Simulation summary

Calculations on S3Ti (space group #11) (+0.75% biaxial strain in the (001) plane) with PBE+D3(BJ) yield a lattice parameter along the a axis of 4.934 angstrom, a lattice parameter b of 3.400 angstrom and a c-axis lattice parameter of 8.631 angstrom. In experiments on S3Ti (P21/m), a = 4.973, b = 3.405, c = 8.815 Å (powder XRD at room temperature, on the paper's own axes). Calculations on ordered CsI0.25Br0.75 (space group #221) with PET-OMat-S (machine-learned potential) yield a Debye temperature (elastic) of 102.6 K. Calculations on the (110) surface of Ta2O5 (space group Cmmm) (11.0 Å film) with MACE-MPA-0 (machine-learned potential) yield a surface formation energy of 0.59 J/m^2. Calculations on a neutral Cu vacancy in PtCuNi (space group F-43m) (24-atom cell, from the pure elements) with MACE-MPA-0 (machine-learned potential) yield an E_form of -0.85 eV.